Simulation summary

Q: What does PET-OMAD-S (machine-learned potential) give for wurtzite SiGe [P63mc] (-4.5% uniaxial strain along [11-20]) (remark: without LO-TO splitting)?
A: The top zone-centre optical mode is 412 cm⁻¹.
When Si0.5Ge0.5 (diamond-type random alloy, Fd-3m) is measured, the highest zone-centre phonon is 490 cm⁻¹ (film, 300 K, Raman scattering).

Task: estimate the DFT (PBEsol) result for InGaPAs [P3m1] (remark: without LO-TO splitting).
Answer: top zone-centre optical mode 338 cm⁻¹

Task: estimate the PET-OMat-S (machine-learned potential) result for Sn₂Pb₃Si₃ [Pm] (remark: doubtful: it relaxed to a cell whose proportions differ from the given one's by over 8%; without LO-TO splitting).
Answer: top zone-centre optical mode 434 cm⁻¹

Q: What does PET-OMat-S (machine-learned potential) give for KZnCO₃F [P-6m2] (remark: without LO-TO splitting)?
A: The top zone-centre optical mode is 1452 cm⁻¹.

Q: What does DFT (PBE) give for LuYOsCu [F-43m] (remark: without LO-TO splitting)?
A: The top zone-centre optical mode is 184 cm⁻¹.

Task: estimate the MACE-MPA-0 (machine-learned potential) result for NbMo [Cmmm] (-3% biaxial (001) strain at constant perpendicular cell length) (remark: without LO-TO splitting).
Answer: top zone-centre optical mode 279 cm⁻¹

Task: estimate the PBE+D3(BJ) result for 3R-WS2 [R3m] (-0.75% biaxial strain in the (0001) plane) (remark: without LO-TO splitting).
Answer: top zone-centre optical mode 435 cm⁻¹
Experiment gives unstrained WS2 (P63/mmc) a highest zone-centre phonon of 438.3 cm⁻¹ (powder, 300 K, infrared reflectance).

Task: estimate the PET-OMat-S (machine-learned potential) result for zinc-blende GaAs (remark: without LO-TO splitting).
Answer: top zone-centre optical mode 252 cm⁻¹
Measurements on it find a highest zone-centre phonon of 269.1 cm⁻¹ (polycrystal, 295 K, micro-Raman).